DFT-PBEsol run on Pt2Ge2TeS (P21) (remark: without LO-TO splitting) finished: highest phonon wavenumber at q = 0 (without LO–TO splitting) = 297 1/cm
DFT-PBEsol run on GaAlN2 (P4/mmm), +3% uniaxial strain along [100], other dimensions held (remark: without LO-TO splitting) finished: highest phonon wavenumber at q = 0 (without LO–TO splitting) = 629 1/cm
DFT-PBEsol run on TiPt4Al (Cmmm), on the lattice of TiCu4Al (remark: without LO-TO splitting) finished: highest phonon wavenumber at q = 0 (without LO–TO splitting) = 391 1/cm
DFT-PBEsol run on CuCNSe (P6_3mc) (remark: without LO-TO splitting) finished: highest phonon wavenumber at q = 0 (without LO–TO splitting) = 2184 1/cm
DFT-PBEsol run on VCoSi (F-43m), +1.6% biaxial strain in the (001) plane (remark: without LO-TO splitting) finished: highest phonon wavenumber at q = 0 (without LO–TO splitting) = 374 1/cm
DFT-PBEsol run on Zr3NiO (Cmcm), +1.5% biaxial strain in the (010) plane, other dimensions held (remark: without LO-TO splitting) finished: highest phonon wavenumber at q = 0 (without LO–TO splitting) = 413 1/cm
DFT-PBEsol run on ScAlN2 (R-3m) (remark: without LO-TO splitting) finished: highest phonon wavenumber at q = 0 (without LO–TO splitting) = 681 1/cm
SevenNet-0 (machine-learned potential) run on Ag2MgGeSe2Te2 (C2) (remark: without LO-TO splitting) finished: highest phonon wavenumber at q = 0 (without LO–TO splitting) = 245 1/cm
rVV10 run on Zr2SnS2Se4 (P3m1), +2.4% uniaxial strain along [11-20] (remark: without LO-TO splitting) finished: highest phonon wavenumber at q = 0 (without LO–TO splitting) = 298 1/cm
PET-OMAD-S (machine-learned potential) run on WV2Si6 (C222) (remark: without LO-TO splitting) finished: highest phonon wavenumber at q = 0 (without LO–TO splitting) = 435 1/cm
hybrid DFT (HSE06) run on Ga5AlP2As4 (R3), +1.2% uniaxial strain along [1-100] (remark: without LO-TO splitting) finished: highest phonon wavenumber at q = 0 (without LO–TO splitting) = 409 1/cm
hybrid DFT (HSE06) run on TiTa3Si2 (Fmm2), +0.5% biaxial strain in the (001) plane (remark: without LO-TO splitting) finished: highest phonon wavenumber at q = 0 (without LO–TO splitting) = 433 1/cm
PET-OMat-S (machine-learned potential) run on Al2GaN2As (P3m1) (remark: without LO-TO splitting) finished: highest phonon wavenumber at q = 0 (without LO–TO splitting) = 611 1/cm
DFT-PBEsol run on NiRh2Ga3 (P4/mmm) (remark: without LO-TO splitting) finished: highest phonon wavenumber at q = 0 (without LO–TO splitting) = 239 1/cm
PET-OMAD-S (machine-learned potential) run on Sc2ZnGeN4 (I-4) (remark: without LO-TO splitting) finished: highest phonon wavenumber at q = 0 (without LO–TO splitting) = 677 1/cm
DFT (r2SCAN) run on ZnTe (P6_422), +1.2% biaxial strain in the (11-20) plane (remark: without LO-TO splitting) finished: highest phonon wavenumber at q = 0 (without LO–TO splitting) = 182 1/cm; vs experimental value: unstrained ZnTe (zinc blende, F-43m): highest zone-centre phonon = 177 cm⁻¹ (single crystal, 300 K, off-resonance Raman)